Simulation summary

Q: What does RPBE give for ordered Sn0.25Ge0.25Si0.5O2 [Pmmm, #47] (+2.25% shear strain between [100] and [001])?
A: The hole effective mass m_h* harmonically averaged over directions is 1.577 m₀.

Task: estimate the GGA-PBEsol result for MoReS2Te2 [Imm2, #44] (+1.2% biaxial strain in the (001) plane).
Answer: calculated VBM–CBM gap 0.00 eV

Task: estimate the RPBE result for TaVF [Cm, #8] (+3% biaxial strain in the (001) plane, other dimensions held).
Answer: calculated VBM–CBM gap 0.00 eV

Task: estimate the LDA result for Ba3O2Se [I4/mmm, #139].
Answer: volume per atom 25.9 Å3/atom

Task: estimate the PET-OMat-S+D3(BJ) (machine-learned potential) result for LiAgGa2S4 [I-42m, #121] (+2.4% biaxial strain in the (001) plane, other dimensions held).
Answer: energy relative to the unstrained structure 9.174 meV per atom and mean in-plane stress σ_∥ (positive = tensile) 2.896 GPa

Task: estimate the LDA result for PdPTe [Cm, #8] (+1% uniaxial strain along [100]).
Answer: volume per atom 19.2 Å3/atom

Task: estimate the GGA-PBEsol result for HfGeSi2O8 [Imm2, #44].
Answer: lattice parameter a 6.167 Å, b 6.395 Å, c 5.806 Å, ρ 6.313 g/cm^3, mean NN distance 1.814 Å and minimum distance from Hf to its nearest neighbors 2.023 Å

Q: What does GGA-PBE give for PbGeSiO6 [P2] (on the lattice of SnGeSiO6)?
A: The mean NN distance is 1.724 Å and the average of the 4 shortest interatomic distances from the Pb site is 2.069 Å.

Q: What does GGA-PBEsol give for ordered Hf0.4Ti0.6N [C2/m, #12] (-2.4% biaxial strain in the (001) plane)?
A: The volume per atom is 9.9 Å3/atom.

Q: What does GGA-PBE give for ReO3-type tungsten trioxide (+1.5% biaxial strain in the (110) plane) (remark: doubtful)?
A: The hole effective mass m_h* harmonically averaged over directions is 1.728 m₀.

Task: estimate the GGA-PBEsol result for β-molybdenum digermanide (-0.5% biaxial strain in the (001) plane) (remark: without LO-TO splitting).
Answer: top zone-centre optical mode 264 cm⁻¹

Q: What does LDA give for ordered Mg0.5Zn0.5O [Pm, #6] (-2.25% biaxial strain in the (001) plane, other dimensions held)?
A: The hole effective mass m_h* harmonically averaged over directions is 1.107 m₀.

Task: estimate the MACE-MPA-0 (machine-learned potential) result for Mg4HfSnO8 [P2/m].
Answer: volume per atom 11.6 Å3/atom

Task: estimate the GGA-PBEsol result for GaY2N3 [P3m1].
Answer: compression modulus 123 GPa

Task: estimate the rev-vdW-DF2 result for WMo3S6Te2 [Imm2] (-1.5% biaxial strain in the (010) plane).
Answer: energy relative to the unstrained structure 7.002 meV per atom and mean in-plane stress σ_∥ (positive = tensile) -3.642 GPa

Q: What does GGA-PBEsol give for HfSc3N4 [Pm-3m, #221]?
A: The calculated VBM–CBM gap is 0.00 eV.

Task: estimate the PBE+D3(BJ) result for hexagonal Sb2Te (+1% biaxial strain in the (0001) plane, other dimensions held) (remark: doubtful).
Answer: electronic DOS in a window of about ±0.2 eV centered on the Fermi energy 0.074 states/eV per atom

Task: estimate the GGA-PBEsol result for HMnO2 [I4/m, #87].
Answer: ρ 3.433 g/cm^3, mean NN distance 1.436 Å, lattice parameter a 10.82 Å, c 2.908 Å and closest interatomic contact involving manganese 1.892 Å
Experimentally, HMnO2 (manganite (γ), P21/c) has a density of 4.3 g/cm³.

Task: estimate the GGA-PBE result for MgGeZnO3 [P3m1] (on the lattice of MgCdZnO3).
Answer: effective mass of electrons 0.48 m₀

Q: What does GGA-PBE give for Ba2SnTiO6 [P4/mmm, #123] (started as P4/mmm)?
A: The lattice parameter a is 4.102 Å, the c is 8.163 Å, the ρ is 6.495 g/cm^3, the mean NN distance is 2.183 Å and the closest interatomic contact involving tin is 2.051 Å.

Task: estimate the GGA-PBE result for a sheet of MnGaAlS4 (on the lattice of MnGaAlSe4).
Answer: net magnetization 0.65 μB/atom

Q: What does GGA-PBEsol give for manganese [Im-3m, #229]?
A: The volume per atom is 10.4 Å3/atom.
When Mn (I-43m) is measured, the volume is 12.20 Å³/atom (diffraction).

Task: estimate the HSE06@PBE result for CuPt-ordered GaP0.5As0.5.
Answer: calculated VBM–CBM gap 1.46 eV
In experiments on GaP0.5As0.5 (alloy, F-43m), the band gap is 2.0 eV (300 K).

Q: What does MACE-MPA-0 (machine-learned potential) give for manganese selenide [P63/mmc, #194] (+1% biaxial strain in the (10-10) plane)?
A: The energy relative to the unstrained structure is 1.175 meV per atom and the mean in-plane stress σ_∥ (positive = tensile) is 0.931 GPa.

Q: What does GGA-PBE give for InHfN2F [P-6m2, #187]?
A: The hole effective mass m_h* harmonically averaged over directions is 0.132 m₀.

Task: estimate the PET-OMAD-S (machine-learned potential) result for ZrPtCo2Si4 [Pm, #6] (at 8 GPa).
Answer: volume per atom 13.0 Å3/atom

Task: estimate the LDA result for ordered Sn0.75Si0.25C [P-43m, #215] (+1.6% biaxial strain in the (001) plane).
Answer: volume per atom 14.3 Å3/atom

Q: What does GGA-PBEsol give for SnS2 [I4/m] (+1.5% uniaxial strain along [001])?
A: The volume per atom is 26.6 Å3/atom.

Q: What does PBE+U give for spinel Mn2GaO4?
A: The max. atomic spin moment m_s is 4.370 μ_B.

Q: What does HSE06 give for Mg2Cd4Se3Te3 [P3m1, #156] (at 6 GPa)?
A: The calculated VBM–CBM gap is 1.63 eV.

Q: What does GGA-PBE give for cubic GeTiO3 (remark: without LO-TO splitting)?
A: The top zone-centre optical mode is 543 cm⁻¹.

Task: estimate the GGA-PBE result for Sr2HfTiO6 [Amm2] (-2.4% biaxial strain in the (010) plane).
Answer: effective mass of electrons 1.36 m₀